[r²SCAN+rVV10] lithium silver aluminum telluride (LiAgAl₂Te₄) (Pm, monoclinic): atomic volume = 28.9 Å^3/atom
[r²SCAN+rVV10] niobium cobalt phosphide (NbCo₃P₂) (P2₁/m, monoclinic): atomic volume = 11.6 Å^3/atom
[r²SCAN+rVV10] yttrium tantalum palladium sulfide (Y₂TaPdS₆) (P2₁/c, monoclinic): atomic volume = 19.7 Å^3/atom
[HSE06] indium aluminum oxide (In₅Al₇O₁₈) (Cm, monoclinic): atomic volume = 11.3 Å^3/atom
[r2SCAN] Mn₃Si₈B₄₈ (Pm, monoclinic): atomic volume = 9.4 Å^3/atom
[r2SCAN] KSb₃S₆ (C2/c, monoclinic): atomic volume = 26.4 Å^3/atom
[r2SCAN] manganese cobalt silicide (Mn₃CoSi₄) (R3, rhombohedral): atomic volume = 11.5 Å^3/atom
[r2SCAN] intermetallic Y₂Cu₅Bi (Pmm2, orthorhombic): atomic volume = 18.7 Å^3/atom
[r²SCAN+D4] GeSb₄Se₄ (P3̄m1, trigonal): atomic volume = 27.9 Å^3/atom
[r²SCAN+U] titanium niobium oxide (Ti₂NbO₅) (P1̄, triclinic): atomic volume = 11.8 Å^3/atom
[r²SCAN+rVV10] nickel gold arsenide (NiAu₂As₂) (P2₁/c, monoclinic): atomic volume = 16.9 Å^3/atom
[r2SCAN] ZrFeSn2 (Cmcm): atomic volume = 19.7 Å^3/atom
[r²SCAN+U+rVV10] nickel zirconium tin oxide (NiZrSnO₆) (P1̄, triclinic): atomic volume = 11.8 Å^3/atom
[r²SCAN+rVV10] chalcopyrite-ordered InGaAs₂: atomic volume = 25.1 Å^3/atom
[r2SCAN] yttrium titanium nitride (YTiN₂) (P6₃/mmc, hexagonal): atomic volume = 11.8 Å^3/atom
[r2SCAN] intermetallic CrIr₂Ag (P4/mmm, tetragonal): atomic volume = 14.7 Å^3/atom
[r²SCAN+rVV10] bismuth rhodium sulfide (BiRh₃S₆) (P6₃/m, hexagonal): atomic volume = 18.3 Å^3/atom
[r2SCAN] Ti2MnC2H (P4/nmm): atomic volume = 9.8 Å^3/atom
[r2SCAN] Y2Mn3S3Cl6 (R-3c): atomic volume = 28.4 Å^3/atom
[r2SCAN] yttrium carbide (Y₉C) (P6₃/mcm, hexagonal): atomic volume = 30.9 Å^3/atom
[r2SCAN] lanthanum chromium boride (La₂Cr₂B₃) (Cm, monoclinic): atomic volume = 17.7 Å^3/atom
[r²SCAN+rVV10] titanium telluride (Ti₄Te₅) (C2/c, monoclinic): atomic volume = 23.8 Å^3/atom
[r2SCAN] gold hafnium oxide (Au₂HfO₅) (P2₁/c, monoclinic): atomic volume = 12.8 Å^3/atom
[r2SCAN] scandium germanide (Sc₂Ge₅) (Imma, orthorhombic): atomic volume = 20.7 Å^3/atom
[r2SCAN] Fe3Si4B (I4/mcm): atomic volume = 11.4 Å^3/atom
[r²SCAN+rVV10] Ca2ZrS4 (Cmmm): atomic volume = 24.7 Å^3/atom
[r2SCAN] GeO2 (I-42d): atomic volume = 16.0 Å^3/atom; vs measured: GeO2 (P42/mnm): volume = 9.26 Å³/atom (diffraction)
[r²SCAN+rVV10] YMoSe3 (C2/m): atomic volume = 21.7 Å^3/atom
[r²SCAN+rVV10] ZnMn₂SiS₅ (P2₁, monoclinic): atomic volume = 21.0 Å^3/atom
[r2SCAN] lautite (CuAsS) (Pnma): atomic volume = 19.3 Å^3/atom; vs measured: volume = 19.35 Å³/atom (298 K, diffraction)
[r²SCAN+U+rVV10] NiMo2O7 (C2/c): atomic volume = 11.2 Å^3/atom
[r2SCAN] zinc indium oxide (Zn₃In₂O₄) (R3̄m, rhombohedral): atomic volume = 14.3 Å^3/atom